DFT results

Compound  Space group  System  Theory  Remark  Result  experimental value
NbPt2  Immm  -  DFT-LDA  doubtful: it includes the strain energy of another functional's geometry  enthalpy of formation -0.72 eV/atom  -
Sc2InAl3N6  P-3m1  (0001) biaxial strain, ε = +0.8%  GAM  -  strain energy 1.686 meV per atom; average in-plane stress (σ_xx + σ_yy)/2 (tensile > 0) 3.787 GPa  -
Y2RuNi3  R-3m  -  HISS+SOC  -  lowest q = 0 optical phonon frequency ν_opt (minus sign if imaginary) 99.76 1/cm  -
magnesium telluride (MgTe)  R3m  (0001) biaxial strain, ε = +0.5%  mBEEF  -  strain energy 0.376 meV per atom; average in-plane stress (σ_xx + σ_yy)/2 (tensile > 0) 0.363 GPa  -
La2Ag2SiGa  P3m1  -  BEEF-vdW  -  average volume per atom 24.7 Å3/atom  -
CdBi2PbO6  R3  -  ωB97X  -  average volume per atom 15.9 Å3/atom  -
CsZnCuSe2  Cmme  -  PET-OMat-S (machine-learned potential)  without LO-TO splitting  highest phonon wavenumber at q = 0 (without LO–TO splitting) 297 1/cm  -
CdSnAsSb  R3m  +4.5% [0001] uniaxial strain, lateral dimensions fixed  OFR2  -  electronic DOS in a window of about ±0.2 eV centered on the Fermi energy 0.076 states/eV per atom; strain energy 11.84 meV per atom; applied uniaxial stress (σ > 0 for tension) 2.940 GPa  -
AlPGeS  P3m1  -  DFT-LDA  -  lowest q = 0 optical phonon frequency ν_opt (minus sign if imaginary) 77.72 1/cm; mean high-frequency relative permittivity 8.597; directionally averaged long-wavelength refractive index 2.932  -
NaNO2  Imm2  -  DFT-LDA  -  calculated energy gap 2.17 eV  optical gap = 3.22 eV (77 K, optical absorption onset)
BaMnP  P4/nmm  -  DFT (PBEsol)  -  single-crystal elastic constant C13 14.07 GPa; single-crystal elastic constant C33 36.51 GPa; single-crystal elastic constant C44 3.72 GPa; highest spin magnetic moment among all atomic sites 1.522 μ_B; ν_VRH 0.300  -
Cu3Au-type CrPt3  -  -  PBEsol+DMFT  -  largest lasting magnetic moment of any d shell in the paramagnetic regime 3.538 μ_B; instantaneous d-shell moment (maximum over sites) 3.777 μ_B  -